Simulation summary

compound	space group	theory	remark	result	experiment
interface between TiSi and InGaAs2(110)	-	r2SCAN meta-GGA	-	energy per unit interface area 0.671 J m⁻²	-
film of Pt2Te3(0001) [R-3m] on BeTe(110) [F-43m]	-	r2SCAN+rVV10	-	shortest interatomic distance across the interface 3.67 Å; interface dipole barrier 0.172 eV	-
LiBr(110) [Fm-3m]/HfO2(010) [Pbca] heterostructure	-	r2SCAN+rVV10 with HSE06 band edges	-	valence band offset ΔEv (positive if lower in HfO2) 1.69 eV; conduction band offset ΔEc (positive if lower in HfO2) 1.81 eV	-
film of MoSi2(001) [I4/mmm] on OsSi(100) [P213]	-	r2SCAN+rVV10	this method failed a lab check: work of separation	W_sep 4.24 J m⁻²	-
film of CrSBr(001) [Pmmn] on Ge(110) [Fd-3m]	-	r2SCAN+rVV10	-	W_sep 0.254 J m⁻²; shortest interatomic distance across the interface 3.49 Å; interface dipole barrier 0.948 eV	-
Tl(0001) [P63/mmc]/HfGeO4(112) [I41/a] Schottky contact	-	r2SCAN+rVV10 with HSE06 band edges	this method failed a lab check: a barrier's change between two metals on one substrate	electron barrier height 2.80 eV; hole barrier height 3.45 eV	-
α-Ta2C	P-3m1, no. 164	r2SCAN meta-GGA	-	calculated energy band gap 0.0 eV	band gap = 0 eV (a metal, no gap)
ZnSnAs2(110) [I-42d]/SiO2(01-11) [P3221] heterostructure	-	r2SCAN+rVV10 with HSE06 band edges	-	valence band offset ΔEv (positive if lower in SiO2) 3.59 eV; conduction band offset ΔEc (positive if lower in SiO2) -3.63 eV	-
BiTe	P-3m1	r2SCAN+rVV10	-	formation energy -0.2 eV atom⁻¹	formation enthalpy = -34 kJ/mol (298 K, EMF of concentration cells)
film of LaS(100) [Fm-3m] on AlGaAs2(100) [P-4m2] [zincblende (110)]	-	r2SCAN+rVV10	-	shortest interatomic distance across the interface 2.86 Å; interface dipole barrier -2.73 eV	-
PbZrO3–PbHfO3 heterointerface (substrate: NdScO3(001))	-	a dielectric-dependent hybrid+SOC	this method failed a lab check: barrier for electrons	conduction band offset ΔEc (positive if lower in PbZrO3) -0.330 eV	-
NaF(100) [Fm-3m]/RbCaF3(100) [Pm-3m] heterostructure	-	r2SCAN+rVV10 with HSE06 band edges	-	valence band offset ΔEv (positive if lower in RbCaF3) 0.341 eV; conduction band offset ΔEc (positive if lower in RbCaF3) 0.460 eV	-